Calculated properties

Calculations on In4NAs3 [#38] (-2.25% equibiaxial strain in (001), other strain components zero) with MACE-MPA-0 (machine-learned potential) yield a lowest optical phonon at the zone centre (negative if imaginary) of 41.04 cm⁻¹.
With DFT-PBEsol, we obtain for MgCd3Se4 [#215] (remark: without LO-TO splitting) a highest zone-center phonon of 274 cm-1.
With HSE06+D3(BJ), we obtain for CaI2 [#166] a volume of 38 Å³/atom.
With BEEF-vdW, we obtain for TiCoSi [#129] (pressure: 5 GPa) a lowest optical phonon at the zone centre (negative if imaginary) of 168.0 cm⁻¹.
Calculations on V2Pb [I4/mmm] (on the lattice of Ta2Pb) with PET-OMat-S (machine-learned potential) yield a lowest optical phonon at the zone centre (negative if imaginary) of 94.43 cm⁻¹.
Calculations on In3AlN4 [#6] with DFT-PBEsol yield a lowest optical phonon at the zone centre (negative if imaginary) of 86.16 cm⁻¹.
With DFT-PBEsol, we obtain for ZrAuGa [#216] (remark: without LO-TO splitting) a highest zone-center phonon of 198 cm-1.
Calculations on BeZnS2 [I-42d] with DFT-PBEsol yield a static dielectric constant of 8.
Calculations on Hf2ZrTi3N6 [C2/m] (at 3 GPa) with DFT (r2SCAN) yield a lowest optical phonon at the zone centre (negative if imaginary) of 84.73 cm⁻¹.
Calculations on Pb2ZnS3 [#12] with hybrid DFT (HSE06) yield a theoretical smallest direct gap of 1.957 eV.
With DFT (r2SCAN), we obtain for Rb4HClBr2 [#10] a formation energy of -1.6 eV/atom.
Calculations on Mg3ZnO4 [R-3m] (-1.6% uniaxial strain along [1-100]) with rigid-ion Morse (force field) yield an energy relative to the unstrained cell of 2.031 meV/atom and a uniaxial stress, positive in tension of -4.347 GPa.
Calculations on Mn2Fe4Al3In3 [I4/mmm] with DFT-PBEsol (remark: doubtful: it relaxed to a cell whose proportions differ from the given one's by over 8%) yield a density of states within about 0.4 eV of the Fermi level of 1.033 states/eV per atom, a spin polarisation near the Fermi level of -59.20 % and a largest spin moment on one atom of 2.574 μB.
With DFT-PBEsol, we obtain for Ni2AuSn [Fm-3m] a density of states within about 0.2 eV of the Fermi level of 0.524 states/eV per atom, a mean Fermi velocity of 6.692 10⁵ m/s, a shear modulus (Hill average) of 30.96 GPa, a Young's modulus (Hill average) of 87.67 GPa, an elastic constant C11 of 181.8 GPa and an elastic constant C12 of 169.3 GPa.
As measured, unstrained TaCo2Al (Fm-3m) has a saturation moment per atom of 0.375 μB. With M06-SX, we obtain for TaCo2Al [Fm-3m] (-2.25% biaxial strain in the (001) plane, other dimensions held) a magnetic moment of 0.5 μB/atom.
With hybrid DFT (HSE06), we obtain for Nb2N [P42/mnm] a volume of 13 Å³/atom.
With DFT-PBEsol, we obtain for CsRbSn2O3 [R-3m] an elastic constant C13 of 3.93 GPa, an elastic constant C33 of 32.65 GPa, an elastic constant C44 of 13.16 GPa, a Poisson's ratio (Hill average) of 0.182, a longitudinal speed of sound in a polycrystal of 3.217 km/s and a transverse speed of sound in a polycrystal of 2.005 km/s.
Experimentally, Co4N (Pm-3m) has an ordered moment of 1.48 μB (film, for Co, 300 K, XMCD). With rSCAN, we obtain for antiperovskite Co4N (uniaxial [111] strain of +1%) a density of states within about 0.2 eV of the Fermi level of 0.921 states/eV per atom, a spin polarisation near the Fermi level of -78.31 % and a largest spin moment on one atom of 2.078 μB.
With DFT-PBEsol, we obtain for Ca2Pt5AuAl4 [#65] (remark: doubtful) a density of states within about 0.4 eV of the Fermi level of 0.306 states/eV per atom.
With hybrid DFT (HSE06), we obtain for Al2In2BiAsSb2 [#42] a theoretical smallest direct gap of 0.708 eV and a hole mass (harmonic mean over directions) of 0.106 m_e.
With DFT-PBEsol, we obtain for VWMo2Si8 [P4/mmm] a lowest optical phonon at the zone centre (negative if imaginary) of 111.3 cm⁻¹, a resistivity from phonons at 300 K (in the basal plane) of 17.93 μΩ cm, a resistivity from phonons at 300 K (along c) of 60.42 μΩ cm, an electron-phonon coupling constant λ of 0.170 and an electrons' mean free path at 300 K of 16.57 nm.
Calculations on Ba6SSe3Te2 [#12] with DFT (r2SCAN) yield a volume of 39 Å³/atom.
With DFT (r2SCAN), we obtain for MgNbRuNi [#216] a density of states within about 0.2 eV of the Fermi level of 0.817 states/eV per atom, a mean Fermi velocity of 3.349 10⁵ m/s, a Drude plasma energy (mean over directions) of 4.408 eV and a resistivity times mean free path, ρλ (mean over directions) of 8.959 10⁻¹⁶ Ω m².
Calculations on BeAl2Se4 [#82] with PET-OMat-S (machine-learned potential) yield a formation energy of -0.8 eV/atom.